DFT results

lithium strontium tin sulfide (Li2SrSnS4) in I-42m, at p = 1 GPa by HSE06@PBE → calculated smallest valence-to-conduction band gap at the same k-point 3.568 eV; vs lab value: Li2SrSnS4 (tetragonal, I-42m) at ambient pressure: band gap = 3.1 eV
ordered Ga0.5Al0.5Sb in P-4m2 by DFT-PBEsol → calculated smallest valence-to-conduction band gap at the same k-point 0.491 eV
Al2CS in R3m by DFT-PBEsol → calculated smallest valence-to-conduction band gap at the same k-point 1.668 eV
zinc-blende ZnSe in F-43m, +1% biaxial strain in the (111) plane by HSE06@PBE → calculated smallest valence-to-conduction band gap at the same k-point 1.992 eV; vs lab value: unstrained ZnSe (zincblende, F-43m): band gap = 2.7 eV (298 K)
WSSe in Cm, uniaxial strain ε = -1.5% along [010] by GLLB-SC → calculated smallest valence-to-conduction band gap at the same k-point 1.755 eV; vs lab value: WSSe (alloy, P63/mmc): optical gap = 1.77 eV (1 layer, micro-photoluminescence peak)
Cs2Pb2Br5I in Cmmm, +0.8% biaxial strain in the (010) plane by HSE06@PBE → calculated smallest valence-to-conduction band gap at the same k-point 2.071 eV
ordered GaTe0.75Se0.25 in P3m1 by HSE06@PBE (remark: doubtful: the step to a band edge, which was taken from another method's bands, may not hold here) → calculated smallest valence-to-conduction band gap at the same k-point 0.717 eV
Sc2YAlN4 in P4/mmm by DFT-HSE06 → calculated smallest valence-to-conduction band gap at the same k-point 1.154 eV